Experimentally, unstrained SiC (3C, F-43m) has a smallest direct gap of 6.0 eV (298 K). Calculations on silicon carbide in Imm2 ((100) plane strained biaxially by -0.8%) with GW (G₀W₀@r²SCAN) yield a calculated E_g (direct) of 2.518 eV.
Measurements on YVO4 (I41/amd) find an optical gap of 3.78 eV (at an unstated temperature, by optical absorption, on a single crystal). Calculations on yttrium orthovanadate in I4_1/amd ([001], [100] shear strain component = +3%) with r²SCAN yield a calculated E_g (direct) of 3.333 eV.
With HSEsol, we obtain for K3NaSe2 in P-4m2 (at the lattice parameters of K3NaTe2) a calculated E_g (direct) of 2.388 eV.
Calculations on LiMgSeI in R3m with evGW0@r²SCAN yield a calculated E_g (direct) of 5.226 eV.